Calculated properties

| Crystal | Symmetry | Case | expt. | Functional | Cell volume per atom [Å^3/atom] |
|---|---|---|---|---|---|
| YNi2Al3 | P6/mmm | - | - | PET-OMat-S (machine-learned potential) | 16 |
| Mn3NiN | P4/mmm | -1% [110] uniaxial strain | unstrained Mn3NiN (Pm-3m): volume 11.74 Å³/atom (diffraction) | PBEsol | 10 |
| Sb2Te3 | R-3m | at 8 gigapascals | Sb2Te3 (R-3m) at ambient pressure: volume 31.97 Å³/atom (302 K, diffraction) | PBE+D3(BJ) | 27 |
| ordered MoS1.5Se0.5 | P-3m1 | P-3m1 ordering, 5% unlike pairs | - | MACE-MPA-0+D3(BJ) (machine-learned potential) | 18 |
| WZ InAs | - | - | InAs (F-43m): volume 27.79 Å³/atom (diffraction) | LDA | 28 |
| K2ReF4Cl2 | P4/mmm | at 3 GPa | - | PBE | 19 |
| WMoN2 | P-3m1 | - | - | PET-OMAD-S (machine-learned potential) | 10 |
| CaZn2Cu3 | Cmmm | -3% [100] uniaxial strain | - | r²SCAN | 15 |
| 14H-SiC | - | - | volume 10.35 Å³/atom (diffraction) | PBEsol | 10 |
| LaMnSi2 | Cmcm | (100) plane strained biaxially by +3.6% | unstrained LaMnSi2 (Cmcm): volume 18.86 Å³/atom (293 K, diffraction) | PBE | 19 |
| SnSi5C6 | P3m1 | - | - | GFN1-xTB (tight binding) | 12 |
| VPtSi | F-43m | - | - | PET-OMat-S (machine-learned potential) | 16 |